First-principles data

[PET-OMat (a learned potential that was trained on PBE), at its own relaxed structure and not DFT's] rhombohedral ScCl3 (space group R-3): V/N = 30.5 Å³/atom; vs experiment: volume 26.11 Å³/atom (293 K, diffraction)
[BEEF-vdW] Nb5Ga3 (space group I4/mcm): lattice parameter a = 10.373 Å, c = 5.089 Å; vs experiment: a = 10.32, c = 5.06 Å (W5Si3 type)
[HSE06] alpha-Na3AlF6: lattice parameter a = 5.407 Å, b = 5.617 Å, c = 9.471 Å, lattice parameter β = 124.65 deg; vs experiment: a = 5.392, b = 5.601, c = 7.756 Å (monoclinic alpha phase, powder, 5 K, P21/n setting, neutron diffraction, on the paper's own axes)
[G0W0@r²SCAN with spin-orbit coupling] MnI2 (space group P-3m1), on the r2SCAN+U+rVV10 structure: calculated band-gap energy = 3.73 eV; vs experiment: MnI2 (P-3m1): band gap 4.4 eV (film, 1 layer, scanning tunnelling microscopy and spectroscopy)